Within r2SCAN, PtCu<sub>2</sub> [Cmcm, #63] is found to have a room-temperature resistivity of 3 micro-ohm cm.
Ag2SbTe [P-6m2] was studied in r2SCAN, where its room-temperature resistivity equals 29 micro-ohm cm.
Within PBEsol, CoPtO<sub>2</sub> delafossite (shear strain of +3% between the [1-100] and [11-20] directions) is found to have a room-temperature resistivity of 4 micro-ohm cm. When unstrained CoPtO2 (R-3m) is measured, the resistivity is 1.82 μΩ cm (in the basal plane, 295 K, ion-beam-patterned bars).
NiAs2 [Pnnm] (on the lattice of NiP2) was studied in r2SCAN, where its room-temperature resistivity equals 12 micro-ohm cm.
Within PBEsol, GaTi<sub>2</sub>C [R-3m, #166] is found to have a room-temperature resistivity of 15 micro-ohm cm.
Within r2SCAN, AlRh<sub>2</sub>Mg [P4/mmm, #123] is found to have a room-temperature resistivity of 3 micro-ohm cm.
Within PBEsol, CuPdZrMg [F-43m, #216] is found to have a room-temperature resistivity of 34 micro-ohm cm.
Within r2SCAN, NiPtSi [P3m1, #156] (+1.2% uniaxial deformation along [1-100]) is found to have a room-temperature resistivity of 11 micro-ohm cm. When unstrained NiPtSi (P-62m) is measured, the resistivity is 273 μΩ cm (polycrystal, 300 K, four-probe).
Within PBEsol, Sr2RhAl [R3m] is found to have a room-temperature resistivity of 25 micro-ohm cm.
Within r2SCAN, TiSc<sub>2</sub>N<sub>3</sub> [Immm, #71] is found to have a room-temperature resistivity of 17 micro-ohm cm.
Within r2SCAN, Al<sub>3</sub>PtTi<sub>2</sub> [Cmmm, #65] is found to have a room-temperature resistivity of 25 micro-ohm cm.
Within PBEsol, WVHfSi<sub>6</sub> [Fmm2, #42] is found to have a room-temperature resistivity of 23 micro-ohm cm.